1. Co₃Ag₃Sn₂ [Pmm2, no. 25], ε_biax = -2% in the (100) plane: PET-OMat-S (machine-learned potential) E_strain 3.778 meV per atom, half-trace of the in-plane stress tensor (compression negative) -2.039 GPa
2. HfSe₂ [Pa3̄, no. 205]: CHGNet 0.3.0+D3(BJ) (machine-learned potential) Voigt–Reuss–Hill shear modulus 26.01 GPa, VRH-averaged elastic modulus E 73.23 GPa, energy difference ΔE with respect to the octahedral 1T phase 115.1 meV per atom, VRH Poisson's ratio 0.408, longitudinal wave speed cL in a polycrystal 4.572 km s⁻¹, polycrystalline transverse sound velocity 1.804 km s⁻¹
3. Cd₂HgZn₃S₆ [P3m1, no. 156], in the unit cell of Mg₂HgZn₃S₆: DFT-r2SCAN theoretical bandgap 1.39 eV
4. InGaAlP₃ [Imm2, no. 44], ε_biax = -2% in the (001) plane: PBE0@PBE theoretical direct gap Eg,dir 2.888 eV
5. NbNiAl₂ [I4̄m2, no. 119], in the unit cell of NbRuAl₂: DFT-PBE theoretical bandgap 0.00 eV
6. KAg₃Se₂ [C2/m, no. 12], ε_biax = +1.5% in the (010) plane: DFT-PBE atomic volume 25.4 Å³ per atom [experimental value: unstrained KAg3Se2 (C2/m): volume 23.98 Å³/atom (diffraction)]
7. Ni₂HfSnO₆ [R3, no. 146]: DFT-PBE highest spin moment of any atom 1.585 μB
8. Pt₃RuSiGe₃ [Pm, no. 6]: DFT-PBE (remark: doubtful: it includes the strain energy of another functional's geometry) enthalpy of formation -0.49 eV per atom
9. Zn3SeTe2 [P63mc]: GLLB-SC harmonic mean of the directional hole effective masses 0.239 m₀
10. GeSi₂N₄ [Imma, no. 74], ε_biax = +1.6% in the (001) plane: DFT-r2SCAN (remark: without LO-TO splitting) highest-frequency Γ mode without LO–TO splitting 904 cm^-1
11. CdMgZn2Se2Te2 [Cmm2]: DFT-r2SCAN theoretical bandgap 1.44 eV
12. WGeO₄ [F4̄3m, no. 216], at p = 1.5 GPa: DFT-PBE theoretical direct gap Eg,dir 3.007 eV
13. L12 PtNi₃: SevenNet-l3i5 (machine-learned potential) atomic volume 12.2 Å³ per atom
14. Nb₄CN₃ [Cmm2, no. 35]: DFT (LDA) theoretical bandgap 0.00 eV
15. monoclinic RbTaO3 [C2/m], +1.2% uniaxial strain along [010]: HSE06@PBE theoretical direct gap Eg,dir 5.455 eV
16. RhPtCu₃Al₁₀ [Pm, no. 6]: DFT-r2SCAN theoretical bandgap 0.00 eV
17. Cu₃In₂AlO₆ [P3̄m1, no. 164], ε_biax = -1% in the (101̄0) plane: DFT-PBEsol atomic volume 12.3 Å³ per atom
18. HfSnSSe₃, nanosheet, biaxially strained in plane by +1.5%: DFT-PBEsol workfunction 5.96 eV
19. InAlPSb [Pmm2, no. 25], -2% [001] uniaxial strain: DFT-PBEsol (remark: without LO-TO splitting) highest-frequency Γ mode without LO–TO splitting 368 cm^-1
20. AlGaO₃ [R3c, no. 161], ε_biax = +1.2% in the (0001) plane: SevenNet-l3i5 (machine-learned potential) atomic volume 9.5 Å³ per atom
21. SnSi₅C₆ [P3m1, no. 156], at p = 4.5 GPa: DFT-PBE atomic volume 11.3 Å³ per atom
22. YCo₂Si₂ [I4/mmm, no. 139]: DFT-PBEsol mean density of states in a window of roughly ±0.2 eV centred on EF 0.560 states/eV per atom, direction-averaged ωp 3.945 eV, ab-plane unscreened plasma frequency 3.433 eV, c-axis Drude plasma frequency 4.808 eV, direction-averaged ρλ 13.86 10⁻¹⁶ Ω m², basal-plane ρλ 16.19 10⁻¹⁶ Ω m²
23. ZrTa4C5 [R-3m], +0.8% uniaxial strain along [0001]: PET-MAD-S 1.6 (machine-learned potential) atomic volume 11.5 Å³ per atom
24. Ag₃In₄ [I4/mmm, no. 139]: revTPSS mean density of states in a window of roughly ±0.2 eV centred on EF 0.348 states/eV per atom
25. Na6CS [R-3m]: TPSS mean density of states in a window of roughly ±0.2 eV centred on EF 0.152 states/eV per atom
26. Eu₂SnTiO₆ [P4/mmm, no. 123]: DFT-PBEsol enthalpy of formation -2.76 eV per atom
27. PbCdS₂ [P3m1, no. 156]: rSCAN (remark: doubtful) harmonic mean of the directional hole effective masses 0.764 m₀
28. ordered Mg₀.₅Zn₀.₅Te [P3m1, no. 156]: PET-OMat-S (machine-learned potential) enthalpy of formation -0.66 eV per atom
29. Al5P4Sb [I-4]: PET-OMat-S (machine-learned potential) lowest zone-centre optic mode frequency (negative when imaginary) 116.4 cm^-1
30. ReMoO₆ [P2₁/m, no. 11], under +2.25% shear between [001] and [010]: PET-OMAD-S (machine-learned potential) (remark: doubtful) E_strain 4.250 meV per atom, shear component of the stress tensor 4.523 GPa
31. CaSe [Fm3̄m, no. 225]: DFT (LDA) theoretical density 4.047 g/cc, average nearest-neighbor distance ⟨dNN⟩ 2.901 angstrom, a-axis lattice constant 5.803 angstrom, mean distance between the selenium site and the 6 closest atoms 2.901 angstrom [experimental value: density 3.8 g/cm³, a = 5.91 Å (rocksalt)]
32. IrCuAl₂ [P4/mmm, no. 123]: DFT-PBEsol Debye temperature from elastic constants 322.1 K